According to r2SCAN+rVV10, barium hexafluorogermanate (R-3, No. 148) has a volume per atom of 13.2 Å³ per atom. In the lab, BaGeF6 (R-3m) shows a volume of 13.63 Å³/atom (diffraction). According to r2SCAN+rVV10, FeMoSi (Cmcm, No. 63) has a ΔH_f of -0.35 eV per atom. According to HSE, AlClO4Y2 (Pbcm, No. 57) has a calculated E_gap of 6.12 eV. At the G0W0 with the Bethe-Salpeter equation (from r2SCAN) level, natroxalate (sodium oxalate) shows a calculated optical band gap (G0W0-BSE) of 4.21 eV, an energy of the lowest-lying direct excitonic state at the G₀W₀+BSE level of 4.21 eV and a calculated binding energy of the exciton associated with the optical gap of 3.33 eV. According to HSE, Mg10Ni5Sc4O21 (C2/m) has a volume per atom of 10.0 Å³ per atom. According to r2SCAN+rVV10, AgAlBeMgTe4 (I-4, No. 82) has a ΔH_f of -0.55 eV per atom. At the r²SCAN level, the (10-14) surface of Sc3Mo8N16 (R-3m) shows an E_surf of 2.24 J m⁻². At the TASK level, GaCl2F (Ama2) shows a calculated offset of the lowest direct gap above the band gap from the TASK meta-GGA of 0.20 eV. At the r²SCAN level, InN2Ta (P6_3/mmc, No. 194) shows a total magnetic moment per atom of 0.00 μB per atom. At the r²SCAN level, PtTcP8F24 (P-43m) shows a calculated density of 2.86 g/cm3, a decomposition energy ΔE_d (compound minus competing phases) of 78 meV atom⁻¹ and a crystal binding energy relative to isolated atoms of 4.14 eV per atom. At the the study of doping limits (r2SCAN, against HSE06's band edges) level, orthorhombic AsCu3S4 shows an n-type doping limit (E_CBM − E_F) of 0.35 eV and a lowest Fermi level attainable by p-type doping, referenced to the VBM of -1.13 eV. At the GGA-PBEsol level, ClCu2HIrLa4Si3 (P3m1, No. 156) (remark: the magnetic order is undecided) shows a total magnetic moment per atom of 0.04 μB per atom. At the r²SCAN level, SrCu9Si4 (I4/mcm) shows a bulk modulus K of 136 GPa. At the r²SCAN level, a neutral vacancy on the Mn sublattice (VMn) in Ac3MnSi5 (P-62m, No. 189) shows a M_tot(with vacancy) − M_tot(pristine) of -3.13 Bohr magnetons. At the r²SCAN level, LiMg7N8Sr3Y (P3m1, No. 156) shows a total magnetic moment per atom of 0.00 μB per atom. At the an estimate of Ce³⁺'s light (r2SCAN+U ΔSCF and a learned potential's force constants, scaled to measurement) level, CaGa2Li2N4Sr (P2_1/c, No. 14) shows an est. Ce(III) 5d-to-4f transition energy in emission of 1.98 eV.